Crystal & Symmetry & System & Theory & Volume [Å³/atom] & measured \\
\hline
Nb$_6$Se$_4$TaV & I4mm, no. 107 & - & HSE06+D3(BJ) & 16.9 & - \\
AlBeInSSe$_3$ & P1, no. 1 & - & mBEEF & 23.8 & - \\
disodium telluride & P4/nmm, no. 129 & - & SG4 & 29.4 & Na2Te (Fm-3m): volume = 32.60 Å³/atom (diffraction) \\
Cl$_2$Cs$_2$I$_2$Sn & I4/mmm, no. 139 & - & HISS+SOC & 43.1 & - \\
BeCd4S5 & I-4m2 & - & r²SCAN+rVV10 & 22.6 & - \\
O$_8$Pb$_2$Ti$_3$ & C2/m, no. 12 & (010) plane strained biaxially by +0.5% & LDA & 13.2 & - \\
L10 CoPt & P4/mmm & +1% uniaxial strain along [001] & PBEsol & 13.0 & unstrained CoPt (P4/mmm): volume = 13.34 Å³/atom (diffraction) \\
Sn2GeSTe2 & P3m1 & at 4 GPa & LDA & 25.0 & - \\
mohite (dicopper tin trisulfide) & - & uniaxial strain ε = -0.5% along [001] & PBEsol & 19.5 & unstrained Cu2SnS3 (Cc): volume = 20.06 Å³/atom (293 K, diffraction) \\
Pd$_5$Ti & Cmmm, no. 65 & - & mBEEF & 14.7 & - \\
Hg$_7$Se$_2$Te$_5$ & R3m, no. 160 & - & PBEsol & 32.8 & - \\
Pb$_2$S$_4$SnZn & Pm, no. 6 & - & PBEsol & 27.0 & - \\
CuGePS & R3m, no. 160 & - & SevenNet-0 (machine-learned potential) & 19.3 & - \\
BaCa$_2$O$_4$Sr & Cmmm, no. 65 & - & PBEsol+D3(BJ) & 16.0 & - \\
PdCuIn2 & Fm-3m & - & MACE-MPA-0 (machine-learned potential) & 17.7 & - \\
Mo$_2$Si$_8$TaW & Pmmm, no. 47 & - & HSEsol & 13.4 & - \\
Tl2SBr5Cl & I4mm & - & LDA & 26.1 & - \\
AsSeCl & C2/m & - & rVV10 & 25.3 & - \\
FrIrF6 & R-3 & - & r²SCAN+rVV10 & 17.4 & - \\
NbPt$_2$Ru$_4$Ta & I4/mmm, no. 139 & - & SevenNet-0 (machine-learned potential) & 15.2 & - \\
Hg$_2$S$_5$Te$_2$Zn$_5$ & R3m, no. 160 & - & r2SCAN & 23.9 & - \\
InMgPt$_2$ & I4/mmm, no. 139 & (001) plane strained biaxially by +3% & SevenNet-l3i5 (machine-learned potential) & 17.2 & - \\
LuAsO4 & P4/nbm & - & MACE-MPA-0 (machine-learned potential) & 11.4 & LuAsO4 (I41/amd): volume = 12.53 Å³/atom (diffraction) \\
CaAg2S4 & I41/a & - & PBEsol & 20.5 & - \\
antiperovskite Ca3NBi & Pm-3m & - & r²SCAN+rVV10 & 23.2 & volume = 23.36 Å³/atom (diffraction) \\
Al$_2$AsGaP$_2$ & P3m1, no. 156 & under 1.5 GPa pressure & PBEsol & 20.8 & - \\
K$_2$La$_2$SSe$_3$ & P3m1, no. 156 & - & SevenNet-0+D3(BJ) (machine-learned potential) & 30.7 & - \\
Ge$_3$O$_2$Se$_4$ & P1, no. 1 & (010) plane strained biaxially by -2.4% & PBEsol & 21.9 & - \\
AlIn$_2$Sc & P4/mmm, no. 123 & - & HSE12s & 20.8 & - \\
GeO$_6$SiSn & P312, no. 149 & - & rigid-ion Morse (force field) & 9.9 & - \\
PbCd4Se5 & Imm2 & - & PET-MAD-S 1.6+D3(BJ) (machine-learned potential) & 30.3 & - \\
Cu$_2$Nb & I4/mmm, no. 139 & - & PET-OMat-S (machine-learned potential) & 14.0 & - \\